First-principles data

tetragonal Zr2TcIn in P4/mmm, #123 by r²SCAN => volume per atom 19.9 Å3/atom
EuF2 in Fm-3m, temperature: 300 by HSE => four-phonon scattering fraction for heat-carrying phonons at 300 K (BTE, HSE06) 8.9 %, cutoff MFP giving half of the total lattice thermal conductivity at 300 K by the BTE with the HSE06 hybrid functional 21.4 nm
tetragonal KBrO4 in I41/a, #88 by HSE => volume per atom 17.1 Å3/atom; vs expt.: KBrO4 (Pnma): volume 16.50 Å³/atom (diffraction)
NiAs-type TiSb in P63/mmc, #194 by r²SCAN => middle principal plasma frequency normalised by the highest 0.60, total solar absorptance of a smooth, flat surface 52 %, T_vis (daylight, 10 nm thick film) 25 %, localized surface plasmon resonance quality factor −ε1/ε2 at 633 nm 0.00, R(633 nm) 46 %, reflectivity difference ΔR between polarisations at λ = 633 nm 5 points